First-principles data

crystal; space group; case; theory; result; measured
HfPtPd₂; P4/mmm; -; DFT-r2SCAN; "lattice constant a 3.969 angstrom; unit cell dimension c 4.029 angstrom; D_calc 15.34 g/cm³; mean nearest-neighbour (NN) spacing 2.807 angstrom"; -
TiNbMoZn; P4mm; -3% uniaxial strain along [001]; DFT-r2SCAN; "lattice constant a 3.287 angstrom; unit cell dimension c 5.845 angstrom; D_calc 7.944 g/cm³; mean nearest-neighbour (NN) spacing 2.726 angstrom; min. Mo–1NN distance 2.727 angstrom; first-shell Mo bond distance (max.) 3.287 angstrom"; -
Ag₂Au₂SnSb; P4mm; -; DFT-r2SCAN; "lattice constant a 4.174 angstrom; unit cell dimension c 7.064 angstrom; D_calc 11.47 g/cm³; mean nearest-neighbour (NN) spacing 2.813 angstrom; average nearest-neighbor distance around Ag (CN = 9) 2.951 angstrom; average nearest-neighbor distance around Au (CN = 9) 2.922 angstrom"; -
RbNaS; P4/nmm; -0.5% uniaxial strain along [001]; DFT-PBEsol; "lattice constant a 4.659 angstrom; unit cell dimension c 7.503 angstrom; D_calc 2.866 g/cm³; mean nearest-neighbour (NN) spacing 2.972 angstrom; min. Rb–1NN distance 3.303 angstrom; first-shell Rb bond distance (max.) 3.518 angstrom"; unstrained RbNaS (anti-PbFCl, P4/nmm): a = 4.711, c = 7.56 Å
zinc-blende MgSe; F4̄3m; -1.2% biaxial strain in the (111) plane; DFT-r2SCAN; "lattice constant a 5.918 angstrom; D_calc 3.311 g/cm³; mean nearest-neighbour (NN) spacing 2.560 angstrom; min. Se–1NN distance 2.560 angstrom; first-shell Se bond distance (max.) 2.571 angstrom; strain component in the direction normal to (111) 0.919 %"; unstrained MgSe (rock salt, Fm-3m): density 4.21 g/cm³
rock-salt SnAs; Fm3̄m; at 2 GPa; DFT-PBEsol; "lattice constant a 5.667 angstrom; D_calc 7.068 g/cm³; mean nearest-neighbour (NN) spacing 2.833 angstrom; min. As–1NN distance 2.833 angstrom; first-shell As bond distance (max.) 2.833 angstrom; dilatation ΔV/V -2.541 %"; SnAs (NaCl type, Fm-3m) at ambient pressure: a = 5.727 Å
VOBr; Pmmn; -; r2SCAN+D3(BJ); "lattice constant a 3.414 angstrom; b 3.750 angstrom; unit cell dimension c 8.414 angstrom; D_calc 4.527 g/cm³; mean nearest-neighbour (NN) spacing 2.145 angstrom; average nearest-neighbor distance around V (CN = 4) 2.031 angstrom"; a = 3.38, b = 3.775, c = 8.425 Å (diffraction, on the paper's own axes), density 4.53 g/cm³ (X-ray density)
CuAu-ordered GaAlN₂; -; -; DFT-PBEsol; "lattice constant a 3.142 angstrom; unit cell dimension c 4.423 angstrom; D_calc 4.744 g/cm³; mean nearest-neighbour (NN) spacing 1.908 angstrom; min. Ga–1NN distance 1.948 angstrom; first-shell Ga bond distance (max.) 1.948 angstrom"; -
WGe2; I4/mmm; -1% biaxial strain in the (001) plane; DFT-r2SCAN; "lattice constant a 3.290 angstrom; unit cell dimension c 8.220 angstrom; D_calc 12.29 g/cm³; mean nearest-neighbour (NN) spacing 2.674 angstrom; min. W–1NN distance 2.682 angstrom; first-shell W bond distance (max.) 2.775 angstrom"; "unstrained WGe2 (I4/mmm): a = 3.32, c = 8.192 Å (powder, diffraction); unstrained WGe2 (MoSi2 type, I4/mmm): density 12.1 g/cm³ (X-ray density, Ge-rich limit of homogeneity range, X-ray powder diffraction)"
orpiment (As₂S₃); -; -; r2SCAN+D3(BJ); "lattice constant a 4.290 angstrom; b 9.626 angstrom; unit cell dimension c 12.18 angstrom; D_calc 3.460 g/cm³; mean nearest-neighbour (NN) spacing 2.266 angstrom; angle β between the conventional lattice vectors a and c 110.1 deg"; a = 4.263, b = 9.606, c = 12.184 Å (monoclinic alpha (orpiment), 300 K, P21/c setting, synchrotron powder XRD, on the paper's own axes), density 3.5 g/cm³ (orpiment, specific gravity of mineral)
Ga₃Al₃P₂Sb₄; P3m1; -1.5% uniaxial strain along [11-20]; DFT-r2SCAN; "lattice constant a 4.180 angstrom; unit cell dimension c 20.76 angstrom; D_calc 4.483 g/cm³; mean nearest-neighbour (NN) spacing 2.506 angstrom; min. Al–1NN distance 2.384 angstrom; first-shell Al bond distance (max.) 2.674 angstrom"; -
La₆Cu₃Ni; Amm2; -; DFT-r2SCAN; "lattice constant a 5.143 angstrom; b 5.145 angstrom; unit cell dimension c 20.23 angstrom; D_calc 6.719 g/cm³; mean nearest-neighbour (NN) spacing 3.064 angstrom; min. Ni–1NN distance 3.021 angstrom"; -
In₂AlGaS₄; Cm; +0.5% biaxial strain in the (010) plane; DFT-r2SCAN; "lattice constant a 11.04 angstrom; b 6.863 angstrom; unit cell dimension c 6.139 angstrom; D_calc 3.898 g/cm³; mean nearest-neighbour (NN) spacing 2.400 angstrom; min. S–1NN distance 2.228 angstrom"; -
CaTi₂Ir₂; I4/mmm; at 2.5 GPa; DFT-r2SCAN; "lattice constant a 4.199 angstrom; unit cell dimension c 10.80 angstrom; D_calc 9.074 g/cm³; mean nearest-neighbour (NN) spacing 2.670 angstrom; min. Ti–1NN distance 2.528 angstrom; first-shell Ti bond distance (max.) 2.528 angstrom"; -
Sc3AlN4; Cmmm; -; DFT-r2SCAN; "lattice constant a 6.216 angstrom; b 8.851 angstrom; unit cell dimension c 3.117 angstrom; D_calc 4.219 g/cm³; mean nearest-neighbour (NN) spacing 2.178 angstrom"; -
Sr₂PtPd₃; R3̄m; -; DFT-r2SCAN; "lattice constant a 5.554 angstrom; unit cell dimension c 13.55 angstrom; D_calc 9.491 g/cm³; mean nearest-neighbour (NN) spacing 2.925 angstrom"; -